Calculated properties

According to hybrid DFT (HSE06), monoclinic ordered Cd0.125Hg0.125Zn0.75Te (Cm, #8) (+1.5% uniaxial strain along [010]) has a theoretical bandgap of 1.47 eV.
At the HISS level, tetragonal Zr2CoPtCu2Sn2 (P-4m2, #115) shows a theoretical bandgap of 0.00 eV.
At the DFT-PBEsol level, Cr5Ir (P4/mmm) shows a theoretical bandgap of 0.00 eV.
At the hybrid DFT (HSE06) level, tetragonal Sc2ZrIn (P4/mmm, #123) shows a theoretical bandgap of 0.00 eV.
According to evGW0@r²SCAN, BiSbSe2Te (P3m1) (on the lattice of InSbSe2Te) has a theoretical bandgap of 0.72 eV. In the lab, unstrained BiSbSe2Te (alloy, R-3m) shows a band gap of 0.16 eV (300 K, onset of infrared transmittance).
At the hybrid DFT (HSE06) level, LaBaO2Br (I4mm) shows a theoretical bandgap of 4.50 eV.
According to DFT (r2SCAN), hexagonal MgZrPd2 (P63/mmc, #194) has a theoretical bandgap of 0.00 eV.
According to r²SCAN+D3(BJ), NaAlSe2 (I-42d) (-0.8% uniaxial strain along [110]) has a theoretical bandgap of 3.38 eV.
At the hybrid DFT (HSE06) level, CdZnO2 (P3m1) (+1% uniaxial strain along [1-100]) shows a theoretical bandgap of 1.28 eV.
According to HISS, trigonal Mo3Co2NiSi3 (P3m1, #156) (+1% uniaxial strain along [1-100]) has a theoretical bandgap of 0.00 eV.
According to BLYP, hexagonal La2PtBi2 (P63/mmc, #194) has a theoretical bandgap of 0.00 eV.
At the r²SCAN+rVV10 level, CdPtF6 (P-31c) shows a theoretical bandgap of 2.77 eV.
According to HSEsol, triclinic Sr3Au2Sn3Pb (P1, #1) (P1 order with 50% unlike pairs) has a theoretical bandgap of 0.00 eV.
At the r²SCAN+D4 level, Ga2SbNAs2 (P3m1) (on the lattice of Ga2AlNAs2) shows a theoretical bandgap of 0.00 eV.
According to hybrid DFT (HSE06), cubic CrCd3 (Pm-3m, #221) (remark: not the ground state) has a theoretical bandgap of 0.00 eV.
At the vdW-DF-C09 level, rhombohedral ordered Hg0.2Zn0.8Se0.4Te0.6 (R3m, #160) shows a theoretical bandgap of 0.00 eV.
According to DFT-PBEsol, hexagonal Mg2NiAl (P63/mmc, #194) has a theoretical bandgap of 0.00 eV.
According to r²SCANh, Tl2Rb2TeSe (C2/c) has a theoretical bandgap of 1.04 eV.
According to HISS, monoclinic InSe (C2/m, #12) (+2% uniaxial strain along [100], other dimensions held) has a theoretical bandgap of 2.21 eV. When unstrained InSe (R3m) is measured, the band gap is 1.26 eV (300 K, Photoluminescence).
According to DFT (r2SCAN), Sr2Au10AlGa (P-4m2) (-3% uniaxial strain along [001]) has a theoretical bandgap of 0.00 eV.
At the hybrid DFT (HSE06) level, EuIr2Sb2 (I4/mmm) shows a theoretical bandgap of 0.00 eV.
According to HSE06+D3(BJ), hexagonal SnTe2 (P63mc, #186) (+1.5% uniaxial strain along [0001]) has a theoretical bandgap of 0.00 eV.
According to DFT (LDA), orthorhombic CdMnSSe (Pmm2, #25) has a theoretical bandgap of 0.00 eV.
At the DFT (r2SCAN) level, tetragonal Pd8CuAgIn6 (I4/mmm, #139) shows a theoretical bandgap of 0.00 eV.